tetragonal PtCu₂Ga (P4/mmm) by SCAN -> mean density of states in a window of roughly ±0.2 eV centred on EF 0.378 states/eV per atom, Fermi-surface average of vF 7.045 10⁵ m/s
cubic BN, +3% [110]/[001] shear strain by GFN1-xTB (tight binding) -> ΔE vs. the undeformed cell 7.165 meV/atom, τ 13.00 GPa
Nb4B2SnSe (P-6m2) by r2SCAN (remark: without LO-TO splitting) -> maximum zone-center phonon frequency (no LO-TO splitting) 638 cm⁻¹
cubic RbCsS (F4̄3m) by PET-MAD-S 1.6 (machine-learned potential) -> polycrystalline longitudinal sound velocity 2.728 km s⁻¹, speed of sound (shear waves, polycrystal) 1.369 km s⁻¹, θD^el 131.2 K
trigonal TiPt₂SSe₅ (P3m1) by r2SCAN+D3(BJ) (remark: without LO-TO splitting) -> maximum zone-center phonon frequency (no LO-TO splitting) 325 cm⁻¹
hexagonal ZrS₂ (P6₃mc), at the lattice parameters of SnS₂ by HSE06+D3(BJ) -> theoretical direct band gap 2.506 eV
cubic ordered Sr₀.₅Ca₀.₅Cu (Fm3̄m) by optPBE-vdW -> E_form -0.1 eV per atom
In2Al2N3Sb (C2) by mBJ (remark: doubtful: the gap is so narrow that the bands may be crossed or inverted) -> theoretical direct band gap 0.107 eV
rhombohedral MgTa₂C (R3̄m) by PBEsol -> θD^el 321.4 K
hR24-WB₃ (R3̄m) by HSE06 -> theoretical energy gap 0.0 eV
MgCd2Se2Te (Imm2) by r2SCAN -> frequency of the lowest Γ-point optical mode (negative values denote imaginary frequencies) 43.48 cm⁻¹, isotropic average of the lattice thermal conductivity tensor at room temperature 5.172 W/(m K), isotopically pure lattice thermal conductivity κ_pure at room temperature, averaged over x, y and z 5.297 W/(m K)
wurtzite GaP (P63mc) by PET-OMat-S (machine-learned potential) -> volume 21 Å³/atom; vs lab value: GaP (F-43m): volume = 20.24 Å³/atom (diffraction)
hexagonal BaPtZn (P6₃/mmc), ε_[112̄0] = +1%, uniaxial by PET-OMat-S (machine-learned potential) (remark: without LO-TO splitting) -> maximum zone-center phonon frequency (no LO-TO splitting) 164 cm⁻¹
A15 Ta₃Si by TM -> volume 16 Å³/atom
rhombohedral Na₂SnGeCl₆ (R3), ε_[11̄00] = -1.5%, uniaxial by HSE06+BSE -> lowest direct exciton binding energy 1.076 eV, optical gap (lowest bright exciton) 3.616 eV, RI at 589 nm (incl. excitons) 2.021
tetragonal Li₂InGaSe₄ (I4̄) by r2SCAN -> frequency of the lowest Γ-point optical mode (negative values denote imaginary frequencies) 69.70 cm⁻¹
In2S3 (R-3c) by r2SCAN -> theoretical energy gap 1.0 eV; vs lab value: In2S3 (β, I41/amd): band gap = 2.0 eV (direct)
cubic NiCu₇ (Fm3̄m) by r2SCAN -> mean density of states in a window of roughly ±0.2 eV centred on EF 0.315 states/eV per atom
Ta2NbAsN2 (Amm2) by PET-OMAD-S (machine-learned potential) -> volume 13 Å³/atom
tetragonal Sc₂CrN₃ (I4/mmm) by PBEsol (remark: not the ground state) -> volume 10 Å³/atom
monoclinic Tl₂CdSnTe₃Se (Cm) by WC -> mean density of states in a window of roughly ±0.2 eV centred on EF 0.392 states/eV per atom
tetragonal Pb₄SSe₂Te (P4̄m2) by PBEsol+U+SOC -> volume 40 Å³/atom
monoclinic YScSe₂O₆F₂ (Pm) by r2SCAN+D3(BJ)-ATM (remark: doubtful: it includes the strain energy of another functional's geometry) -> E_form -2.5 eV per atom
Hf3TiPd2 (P4mm) by HSE03 -> theoretical energy gap 0.0 eV
monoclinic Sr₂Ni₂Ru₂Si₃Ge (C2), +1.5% equibiaxial strain in (001) by PET-OMat-S (machine-learned potential) -> volume 18 Å³/atom
In4NAs3 (P3m1) by HSE06 -> volume 25 Å³/atom
WIr (Cmmm), on the lattice of VIr by r2SCAN+SOC -> mean density of states in a window of roughly ±0.2 eV centred on EF 0.704 states/eV per atom, Fermi-surface average of vF 3.871 10⁵ m/s
rhombohedral NiGeF₆ (R3̄) by LDA -> net spin moment 0.2 μB per atom
monoclinic CuAlSTe (Cc) by r2SCAN -> average high-frequency dielectric constant 7.491, long-wavelength index of refraction (isotropic average) 2.737
orthorhombic Co₃NiCu₂Sn₂ (Fmmm) by rVV10 -> mean density of states in a window of roughly ±0.4 eV centred on EF 1.020 states/eV per atom, near-EF spin polarization -32.96 %, largest on-site spin moment 0.598 μ_B
monoclinic Rb₂CsKAg₄Te₄ (C2/m) by r2SCAN -> hole effective mass (harmonic mean over directions) 0.186 m₀, highest phonon frequency at q = 0 for the cell used in the calculation 142.7 cm⁻¹, formation energy referenced to the P3̄m1 phases of RbKAg₂Te₂ and RbCsAg₂Te₂ 8.558 meV/atom
MgIrGa (I4mm), +2% biaxial strain in the (001) plane, other dimensions held by HSE06 -> theoretical energy gap 0.0 eV